DFT results

## L12 TaIr3
PBE results
calculated density: 20.88 g/cc
average distance from each atom to its closest neighbor: 2.772 angstrom
unit-cell parameter a: 3.920 angstrom
mean bond length between the Ta site and its 12 nearest neighbours: 2.772 angstrom
lab value: density = 20.6 g/cm³ (approximate), a = 3.886 Å (diffraction)

## rhombohedral Hg2AsF (space group R3m)
SevenNet-0 (machine-learned potential) results
remark: doubtful: it relaxed to a cell whose proportions differ from the given one's by over 8%
volume per atom: 22.5 A^3/atom

## cubic Nb3Ag (space group Pm-3m)
PET-OMat-S (machine-learned potential) results
volume per atom: 18.2 A^3/atom

## cubic Cs2TiCl6 (space group Fm-3m), at 4.5 GPa
PBE results
CBM effective mass: 2.24 m₀